Computed values

DFT-LDA run on CoSbSe (P2/m) finished: formation energy = -0.32 eV/atom
r2SCAN+U run on Fe₃CrV₄O₁₆ (C2) finished: formation energy = -2.13 eV/atom
r2SCAN meta-GGA run on ScHf₄N₄ (I4/m) finished: formation energy = -1.75 eV/atom
r2SCAN meta-GGA run on ReSbO₆ (P4/mmm) finished: formation energy = -1.46 eV/atom
r2SCAN meta-GGA run on BaMgO₂ (Cmcm) finished: formation energy = -2.81 eV/atom
r2SCAN+rVV10 run on ScInTe₃ (Cmc2₁) finished: formation energy = -0.91 eV/atom
r2SCAN+rVV10 run on WAl₁₅Bi₈As₈ (C2) finished: formation energy = -0.13 eV/atom
r2SCAN meta-GGA run on wurtzite cadmium oxide (P6₃mc) finished: formation energy = -1.18 eV/atom; vs lab value: CdO (Fm-3m): formation enthalpy -258.4 kJ/mol (298 K, Kubaschewski thermochemical tables)
r2SCAN meta-GGA run on NaIr₂O₆ (P3̄1m) finished: formation energy = -0.95 eV/atom
r2SCAN meta-GGA run on Pd3Ag4 (Immm) finished: formation energy = -0.07 eV/atom
HSE06+D3 run on ordered Ga₀.₅Al₀.₅Sb (I4̄2d) finished: formation energy = -0.18 eV/atom
r2SCANh run on Cd₈Zn₃PtTe₁₂ (P1) finished: formation energy = -0.53 eV/atom